Within MACE-MPA-0 (machine-learned potential), cubic cesium lead chloride (-3% equibiaxial strain in (001)) is found to have a volume of 36 Å³ per atom. In the lab, unstrained CsPbCl3 (Pm-3m) shows a volume of 35.22 Å³/atom (diffraction).
Within rev-vdW-DF2, Hf2SnS4Se2 (P3m1) (+1.5% equibiaxial strain in (0001)) is found to have a volume of 24 Å³ per atom.
cadmium indate (R3m) was studied in r²SCAN+D3(BJ), where its volume equals 14 Å³ per atom. In the lab, CdIn2O4 (Fd-3m) shows a volume of 13.75 Å³/atom (diffraction).
divanadium carbide (P-3m1) was studied in DFT-HSE06, where its volume equals 10 Å³ per atom. Measurements on V2C (Pbcn) find a volume of 10.99 Å³/atom (diffraction).
KAuCdS2 (P2/c) (uniaxially strained by +1% along [100]) was studied in PET-OMat-S+D3(BJ) (machine-learned potential), where its volume equals 25 Å³ per atom.
Within DFT-r2SCAN, Y7LuC3N (R3m) (at 1.5 GPa) is found to have a volume of 22 Å³ per atom.
IrCo3Ni (Imm2) (-1% biaxial strain in the (010) plane) was studied in DFT-PBEsol, where its volume equals 11 Å³ per atom.
ordered InP0.4Sb0.6 (Imm2) was studied in DFT-PBEsol, where its volume equals 30 Å³ per atom.